FeBi2F8 in C2/m was studied in revPBE0, where its theoretical band gap equals 4.1 eV.

A slab model of the (001) surface of AuPd8Fe2 (roughly 12 angstroms thick, using the ordered phase's crystallographic axes, outermost palladium atoms replaced by nickel) was studied in r2SCAN, where its average DOS within approximately ±0.2 eV of the Fermi level equals 0.599 states/eV per atom, its spin polarization ratio near the Fermi energy equals -53.40 % and its maximum local spin moment equals 3.579 Bohr magnetons.

a (11-20)-oriented SnYCsCl6 surface in P312, No. 149 (14.3 Å thick film) was studied in HSE12s, where its theoretical minimum direct energy gap equals 4.580 eV.

Within HSE06, Ga2PAs in P4/mmm, No. 123 is found to have a theoretical band gap of 0.0 eV. When Ga2PAs (alloy, F-43m) is measured, the band gap is 2.0 eV (300 K).

Within HSE06, a neutral Al-on-P antisite in GaAlPAs in P3m1 (36-atom cell) (remark: doubtful) is found to have a theoretical widest band gap in the vicinity of the Fermi level of 0.690 eV and a net spin magnetisation per cell of 2 Bohr magnetons.

A tellurium-on-phosphorus substitution in Fe4MnB2P in Fmmm, No. 69 (1 in every 4 substituted) was studied in HSE12, where its net spin magnetisation per cell equals 52.28 Bohr magnetons and its maximum local spin moment equals 3.211 Bohr magnetons.

A neutral Rh-on-Sb antisite in LaRhNiSnSb in P4/nmm (30-atom cell, from the pure elements) was studied in r²SCAN+SOC (remark: doubtful: it includes the strain energy of another functional's geometry), where its ΔE_f equals 2.6 eV.

AlHfNbO6 in P42nm was studied in rMS-RPBEl, where its electron band mass equals 1.24 mₑ.

Within MACE-MPA-0+D3(BJ) (machine-learned potential), a neutral phosphorus vacancy (site 5 of 7) in Al3In4P7 in R3m, No. 160 (supercell size: 42 atoms, reference: pure elements) is found to have a ΔE_f of 1.5 eV.

The (11-20) surface of Mn2IrN in P-6m2 (6.6 Å film) was studied in r2SCAN (remark: doubtful), where its theoretical band gap equals 0.0 eV.

Within HSE03+SOC, Pd2AuZn in P4/mmm is found to have an average DOS within approximately ±0.4 eV of the Fermi level of 0.232 states/eV per atom.

Co2Fe3Mn in Cmmm, No. 65 was studied in PBEsol, where its ΔH_f equals 0.0 eV atom⁻¹.

a (1 1 0)-oriented Al3Ru2 surface in I4/mmm, No. 139 (8.7 Å thick film) was studied in r2SCAN, where its surface energy per unit area equals 2.2 J/m².

In8Ga4Sb9P3 in Fmm2 was studied in r2SCAN, where its calculated density equals 5.420 g/cm^3, its average nearest-neighbor distance equals 2.598 Å, its unit cell dimension a equals 8.808 Å, its b-axis length equals 8.844 Å, its unit-cell parameter c equals 37.54 Å and its avg. distance from P to its 4 NNs equals 2.529 Å.

Ba2SiGeN4 in I-4, No. 82 was studied in r²SCAN50, where its absorption edge at α = 10 μm⁻¹ equals 6.847 eV, its optical reflectivity at a wavelength of 589 nm equals 12.08 %, its real part of the complex refractive index at 589 nm equals 2.065, its extinction coefficient at 589 nm equals 0.000, its real part of the complex refractive index at 193 nm equals 2.529 and its extinction coefficient at 193 nm equals 0.000.

A lanthanum-on-barium substitution in Zn2BaGeSi in I4mm, No. 107 (1 in every 5 substituted) was studied in WC (remark: doubtful: it includes the strain energy of another functional's geometry), where its substitution energy E_sub equals 0.0 eV.